DFT results

Compound; Space group; Method; Result; observed
AlB2-type B2Mn; P6/mmm; vdW-DF2; "unit cell dimension a 3.001 Å; unit cell dimension c 3.090 Å"; a = 3.009, c = 3.039 Å
Co2GaTi; Fm-3m; MS2; mean atomic volume 12 Å³/atom; volume = 12.47 Å³/atom (diffraction)